Simulation summary

PET-MAD-S 1.6 (machine-learned potential) gives rhombohedral KScO2 in R-3m (uniaxial strain ε = +3% along [1-100]) (remark: without LO-TO splitting) a top zone-centre optical mode of 508 cm^-1.
DFT-r2SCAN predicts that cubic perovskite CsZnF3 (remark: without LO-TO splitting) has a top zone-centre optical mode of 298 cm^-1.
MACE-MPA-0 (machine-learned potential) predicts that orthorhombic Sr2SBr2 in Ibam (remark: without LO-TO splitting) has a top zone-centre optical mode of 275 cm^-1.
MACE-MPA-0 (machine-learned potential) predicts that orthorhombic Ti2N2O in Cmc2_1 (remark: without LO-TO splitting) has a top zone-centre optical mode of 743 cm^-1.
Experimentally, GaSe (P-6m2) has a highest zone-centre phonon of 307.1 cm⁻¹ (epsilon (2H) layered polytype, 294 K, Raman scattering). CHGNet 0.3.0+D3(BJ) (machine-learned potential) predicts that hexagonal GaSe in P-6m2 (remark: without LO-TO splitting) has a top zone-centre optical mode of 202 cm^-1.
MACE-MPA-0 (machine-learned potential) predicts that orthorhombic ordered Ba0.5Ca0.5ZrO3 in Pmm2 (remark: without LO-TO splitting) has a top zone-centre optical mode of 731 cm^-1.
MACE-MPA-0 (machine-learned potential) predicts that monoclinic ScGa5N6 in Cm (remark: without LO-TO splitting) has a top zone-centre optical mode of 669 cm^-1.
SevenNet-l3i5+D3(BJ) (machine-learned potential) predicts that trigonal ordered W0.5Mo0.5SSe in P3m1 ((0001) in-plane biaxial strain of +2.4%, no out-of-plane cell relaxation) (remark: without LO-TO splitting) has a top zone-centre optical mode of 411 cm^-1.
In experiments on InN (F-43m), the highest zone-centre phonon is 457 cm⁻¹ (film, Raman scattering). DFT-PBEsol gives InN ((0001) in-plane biaxial strain of -0.75%) (remark: without LO-TO splitting) a top zone-centre optical mode of 568 cm^-1.
Experiment gives SiO2 (P42/mnm) a highest zone-centre phonon of 966.2 cm⁻¹ (Raman). DFT-PBE predicts that seifertite (SiO2) (remark: without LO-TO splitting) has a top zone-centre optical mode of 883 cm^-1.
Measurements on Te (P3221) find a highest zone-centre phonon of 141 cm⁻¹ (Raman at room temperature). PET-MAD-S 1.6 (machine-learned potential) gives trigonal Te in P3221 (remark: without LO-TO splitting) a top zone-centre optical mode of 137 cm^-1.
MACE-MPA-0 (machine-learned potential) gives rhombohedral ordered In0.5Ga0.5N in R-3m (at 4 GPa) (remark: without LO-TO splitting) a top zone-centre optical mode of 557 cm^-1.
PET-OMat-S (machine-learned potential) gives trigonal InBP2 in P3m1 (remark: without LO-TO splitting) a top zone-centre optical mode of 677 cm^-1.
DFT-PBE predicts that NaScO2 in I41/amd (remark: without LO-TO splitting) has a top zone-centre optical mode of 465 cm^-1.
In experiments on SnO2 (P42/mnm), the highest zone-centre phonon is 781 cm⁻¹ (Raman). DFT-PBEsol predicts that anatase-type SnO2 in I4_1/amd (remark: doubtful: the pseudopotential, basis or grid may have caused an error; without LO-TO splitting) has a top zone-centre optical mode of 706 cm^-1.
PET-OMat-S (machine-learned potential) gives monoclinic ordered SbP1.25As0.75Ga in Cm (remark: without LO-TO splitting) a top zone-centre optical mode of 317 cm^-1.
PET-OMAD-S (machine-learned potential) gives a sheet of GeSnS2Se2 (+1.2% biaxial strain in its plane) (remark: without LO-TO splitting) a top zone-centre optical mode of 332 cm^-1.
DFT-PBE predicts that tetragonal ordered Hf0.5Zr0.5N in P4/mmm ((001) in-plane biaxial strain of +1.6%, no out-of-plane cell relaxation) (remark: without LO-TO splitting) has a top zone-centre optical mode of 483 cm^-1.
DFT-PBEsol predicts that FeNi2 in I4/mmm (remark: without LO-TO splitting) has a top zone-centre optical mode of 296 cm^-1.
DFT-PBEsol gives cubic TiC in Fm-3m (fixed HfC cell) (remark: without LO-TO splitting) a top zone-centre optical mode of 324 cm^-1.
PET-OMAD-S (machine-learned potential) gives orthorhombic Zn7SSe6 in Imm2 (remark: without LO-TO splitting) a top zone-centre optical mode of 308 cm^-1.
DFT (LDA) predicts that hexagonal TiGeC2 in P6_3mc ((0001) in-plane biaxial strain of +1.6%) (remark: without LO-TO splitting) has a top zone-centre optical mode of 759 cm^-1.
SevenNet-l3i5 (machine-learned potential) predicts that monoclinic ordered Zr0.5Hf0.5WSi2 in Pm (remark: doubtful: it relaxed to a cell whose proportions differ from the given one's by over 8%; without LO-TO splitting) has a top zone-centre optical mode of 453 cm^-1.
MACE-MPA-0 (machine-learned potential) predicts that monoclinic VTiNbO6 in Cm (remark: without LO-TO splitting) has a top zone-centre optical mode of 730 cm^-1.